Computed values

aluminum oxide [#61]; PBEsol; calculated E$_{g}$^dir 5.616 eV; vs experimental value: Al2O3 (α, R-3c): band gap 8.8 eV (300 K)
Sc$_{3}$TiSn$_{2}$N$_{2}$ [#156]; r2SCAN; atomic volume 16.2 Å3/atom
Au$_{4}$Ga$_{4}$Se$_{7}$Te [#156]; HSE06+D3(BJ); DOS within ~0.4 eV of E$_{F}$ 0.393 states/eV per atom
Co$_{4}$Ni$_{3}$Pd [#10]; MACE-MPA-0 (machine-learned potential) (remark: without LO-TO splitting); maximum zone-center phonon frequency (no LO-TO splitting) 272 1/cm
molybdenum diselenide [#187], at 4 GPa; DD-PBE0; calculated bandgap 1.01 eV; vs experimental value: MoSe2 (2H, P63/mmc) at ambient pressure: band gap 1.1 eV (indirect, bulk)
3R-cuprous aluminate, uniaxial [0001] strain of -1%; r2SCAN; atomic volume 9.8 Å3/atom; vs experimental value: unstrained CuAlO2 (R-3m): volume 10.04 Å³/atom (diffraction)
zirconium titanate [#119]; PBEsol+SOC; calculated bandgap 2.20 eV; vs experimental value: ZrTiO4 (alloy, Pbcn): band gap 3.65 eV (diffuse reflectance at room temperature)
neptunium [#129], (001) plane strained biaxially by +2.4%; SevenNet-l3i5 (machine-learned potential); strain-induced change in total energy 15.06 meV per atom; average in-plane stress (tensile positive) 5.678 GPa
niobium subcarbide [#164], (10-10) plane strained biaxially by +0.75%; MACE-MPA-0 (machine-learned potential); strain-induced change in total energy 1.563 meV per atom; average in-plane stress (tensile positive) 2.351 GPa
Al8C2S7O [Cm], +0.75% biaxial strain in the (010) plane; MS-PBEl; calculated E$_{g}$^dir 2.639 eV
WSi3C4 [R3m]; SevenNet-l3i5 (machine-learned potential); bulk modulus B$_{0}$ 221 GPa
Ga$_{4}$AlAs$_{2}$Sb$_{3}$ [#44], (100) plane strained biaxially by -2%; HSE06; calculated bandgap 0.87 eV
Y2VAsO8 [I-4]; AM05; ΔH$_{f}$ -2.64 eV atom⁻¹
Li6UO6 [R-3m]; r2SCAN+D4; ε(0) 6.6
rock-salt nickel(II) oxide; SevenNet-0 (machine-learned potential) (remark: not the ground state; without LO-TO splitting); maximum zone-center phonon frequency (no LO-TO splitting) 241 1/cm; vs experimental value: highest zone-centre phonon 399 cm⁻¹ (at room temperature, by infrared reflectivity, on a single crystal)
TaCo4Cu [F-43m]; RPA@PBEsol (remark: doubtful: it includes the strain energy of another functional's geometry); ΔH$_{f}$ 0.01 eV atom⁻¹
BeHg$_{3}$Se$_{2}$Te$_{2}$ [#35]; HSE06 (remark: doubtful: it includes the strain energy of another functional's geometry); ΔH$_{f}$ -0.35 eV atom⁻¹
disilicon tritelluride [#162], applied [1-100]–[11-20] shear of +2.25%; r2SCAN+rVV10; calculated bandgap 0.00 eV; vs experimental value: unstrained Si2Te3 (hexagonal, P-31c): band gap 1.89 eV
TaTi$_{3}$V$_{6}$W$_{2}$ [#166], ordered, space group R-3m, 50% unlike pairs; SevenNet-l3i5 (machine-learned potential); bulk modulus B$_{0}$ 197 GPa
NaNCO [Cmcm]; rVV10; modulus of rigidity (Hill average) 13.22 GPa; E$_{Hill}$ 34.80 GPa; ν$_{VRH}$ 0.317; longitudinal sound velocity v$_{l}$ (polycrystalline) 5.077 km s⁻¹; transverse acoustic velocity v$_{T}$ in polycrystalline form 2.631 km s⁻¹
SrRhNiBiSb [P4/nmm]; r2SCAN; DOS within ~0.2 eV of E$_{F}$ 0.668 states/eV per atom
Cr$_{4}$SbP$_{7}$ [#1], at 10 GPa; PBEsol+DMFT; calculated bandgap 0.00 eV
Cs$_{2}$CoSeSF [#8]; PBEsol (remark: doubtful: it relaxed to a cell whose proportions differ from the given one's by over 8%); lowest zone-center optical phonon frequency (negative if imaginary) 47.29 1/cm; mean electronic dielectric constant ε$_{∞}$ 10.29; static refractive index n(0) averaged over directions 3.207
HoSH [#187]; PBEsol+SOC; DOS within ~0.2 eV of E$_{F}$ 1.244 states/eV per atom; maximum spin magnetic moment on a single atom 3.689 μB; largest orbital moment magnitude on any atom 4.044 μB